1. barium carbide in C2/c, No. 15: DFT-PBEsol V/N 23 Å^3/atom
2. SrPtP₂ in P2/m, No. 10: DFT-PBEsol V/N 21 Å^3/atom
3. ordered GaP₀.₄As₀.₆ in Cm, No. 8, at 6 GPa: DFT-HSE06 V/N 20 Å^3/atom
4. ordered Ta₀.₂₅Nb₀.₇₅As in C2, No. 5: DFT-PBEsol V/N 17 Å^3/atom
5. CsScO₂ in P4/nmm, No. 129: DFT (LDA) V/N 18 Å^3/atom
6. 1T-platinum disulfide in P3̄m1, No. 164, -1.5% biaxial strain in the (10-10) plane: DFT (LDA) V/N 16 Å^3/atom; vs experiment: unstrained PtS2 (P-3m1): volume = 18.26 Å³/atom (diffraction)
7. KErTe₂ in R3̄m, No. 166: DFT-HSE06 V/N 35 Å^3/atom; vs experiment: volume = 34.06 Å³/atom (diffraction)
8. FrRb₂Ag₃Sb₂ in R3̄m, No. 166: rev-vdW-DF2 V/N 34 Å^3/atom
9. CdHe₂TiF₆ in Fm3̄m, No. 225: DFT (LDA) V/N 13 Å^3/atom
10. Cs2KMoBrF5 in I4mm, +1.5% biaxial strain in the (001) plane: CHGNet 0.3.0+D3(BJ) (machine-learned potential) V/N 24 Å^3/atom
11. CaCu3 in R-3m: r²SCAN+SOC V/N 18 Å^3/atom
12. K₂InBiI₆ in R3, No. 146: DFT-HSE06 V/N 48 Å^3/atom
13. YIn2AlN4 in Pm: PET-OMAD-S (machine-learned potential) V/N 15 Å^3/atom
14. Rb₂AuAs in Cmcm, No. 63: DFT-PBEsol V/N 32 Å^3/atom
15. LaTiNO₂ in I2₁2₁2₁, No. 24: DFT-r2SCAN V/N 12 Å^3/atom
16. beta-cobalt pyroarsenate: DFT-HSE06 V/N 12 Å^3/atom; vs experiment: Co2As2O7 (P-1): volume = 11.81 Å³/atom (295 K, diffraction)
17. CaIr₂C₂ in Fddd, No. 70: optB88-vdW V/N 14 Å^3/atom
18. Sc₂Hf₃N₄ in P3̄m1, No. 164: optB88-vdW V/N 13 Å^3/atom
19. WCo₃Al₂ in P4/mmm, No. 123: DFT-HSE06 V/N 12 Å^3/atom
20. Y₄BiP₂Se in P2/m, No. 10: DFT-HSE06 V/N 25 Å^3/atom
21. Sn₃S₅Se in P31m, No. 157, +1.5% biaxial strain in the (0001) plane: HSE06+D3(BJ) V/N 23 Å^3/atom
22. GeSn₈C in R3m, No. 160: GFN1-xTB (tight binding) V/N 28 Å^3/atom
23. FeCoNi in I4mm, No. 107: DFT-PBEsol V/N 11 Å^3/atom
24. V₂Rh₃ in Immm, No. 71, at 4 GPa: DFT-HSE06 V/N 13 Å^3/atom